Calculated properties

Calculations on Mo₃N₂Ti [Imm2] with AM05 yield an energy of formation of -0.83 eV/atom.

With rev-vdW-DF2, we obtain for CrVTe4 [P2/m] (+5.4% shear strain between [010] and [001]) a net moment of 0.60 μB/atom.

Calculations on Mg₇Ta [Fm3̄m] with DFT (PBE) yield a lattice constant a of 8.769 Å, a density of 3.459 g/cm³ and a mean distance to the nearest neighbour of 3.100 Å.

Measurements on Si0.75Ge0.25 (diamond-type random alloy, Fd-3m) find a highest zone-centre phonon of 502 cm⁻¹ (film, 300 K, Raman scattering). Calculations on GeSi3 [P3m1] (+0.8% uniaxial strain along [0001]) with GFN1-xTB (tight binding) (remark: without LO-TO splitting) yield a top optical phonon of 442 cm-1.

With SevenNet-0 (machine-learned potential), we obtain for Al₅In [C2/m] (remark: doubtful: it relaxed to a cell whose proportions differ from the given one's by over 8%) an energy of formation of 0.08 eV/atom.

As measured, Lu2O3 (Ia-3) has a highest zone-centre phonon of 612 cm⁻¹ (Raman). With DFT (PBEsol), we obtain for cubic lutetia (remark: without LO-TO splitting) a top optical phonon of 603 cm-1.

With PBE0@PBE, we obtain for GeO₄Si [P6₃] (at 3 GPa) a calculated smallest direct gap of 7.119 eV.

Calculations on a 2D sheet of SSe₃SnZr with DFT (PBE) (remark: doubtful) yield a work function of 5.88 eV.

Calculations on TaRu [P4/mmm] (at 3 GPa) with LAK yield a density of states within about 0.2 eV of the Fermi level of 0.881 states/eV per atom and a mean Fermi velocity of 5.094 10⁵ m/s.

Calculations on Cu₂FN [P4̄m2] with DFT (PBEsol) yield a density of states within about 0.2 eV of the Fermi level of 0.331 states/eV per atom and a mean Fermi velocity of 3.509 10⁵ m/s.

Calculations on AlAs₂Ga₂P [P3m1] (biaxially strained by +0.5% in the (0001) plane) with MACE-MPA-0 (machine-learned potential) yield an energy relative to the unstrained cell of 0.567 meV/atom and a mean in-plane stress, positive in tension of 0.800 GPa.

Calculations on CHfN₂Zr₂ [Imm2] (+5.4% shear, axes [010] and [100]) with DFT (PBEsol) yield a density of states within about 0.2 eV of the Fermi level of 0.280 states/eV per atom, an energy relative to the unstrained cell of 17.62 meV/atom and a shear stress of 8.614 GPa.